CsInO2 [P63/mmc], P = 16 GPa by GGA-PBEsol (remark: without LO-TO splitting) → highest phonon wavenumber at q = 0 (without LO–TO splitting) 533 1/cm
Sc3InN4 [P21/m], -0.75% uniaxial strain along [100] by SevenNet-l3i5+D3(BJ) (machine-learned potential) → V/N 11.6 Å3/atom
Pd2PtCo3O6 [C2/m] by r²SCAN → V/N 10.2 Å3/atom
HfMoS4 [Pm] by PBE+D3(BJ) → average DOS within approximately ±0.2 eV of the Fermi level 0.543 states/eV per atom
Sr2ZrSnO6 [P4/m], -0.5% equibiaxial strain in (110) by GGA-PBEsol → average electron effective mass 0.45 m_e
BaSnHfZrO6 [R3m] by HSE06@PBE → computed electronic band gap 4.41 eV
VSnS4 [P-3m1], -0.5% strain applied along the [1-100] axis by optB88-vdW → largest local magnetic moment (spin contribution) 1.195 μB
tetragonal BaTiO3, -1.2% equibiaxial strain in (001) by GGA-PBE → V/N 13.5 Å3/atom [measured: unstrained BaTiO3 (P4mm): volume = 12.85 Å³/atom (diffraction)]
ordered Zr0.5Ti0.5Si [Pmn21] by PET-OMAD-S (machine-learned potential) → shear modulus (VRH average) 93.03 GPa, isotropic Young's modulus in the Voigt–Reuss–Hill (VRH) scheme 228.9 GPa
SiO2 [Pna21] by GGA-PBE → cell length a 5.133 angstrom, lattice parameter b 7.111 angstrom, unit cell dimension c 5.083 angstrom, ρ 2.151 g/cm³, ⟨d_NN⟩ 1.626 angstrom, min. Si–1NN distance 1.626 angstrom [measured: SiO2 (α-tridymite): density = 2.26 g/cm³]
Ti4CN3 [Pmmm] by PET-MAD-S 1.6 (machine-learned potential) → V/N 9.7 Å3/atom
ordered In0.5Ga0.5Se [P3m1], +1.5% (0001) biaxial strain, out-of-plane dimension fixed by HSE06@PBE → computed electronic band gap 0.91 eV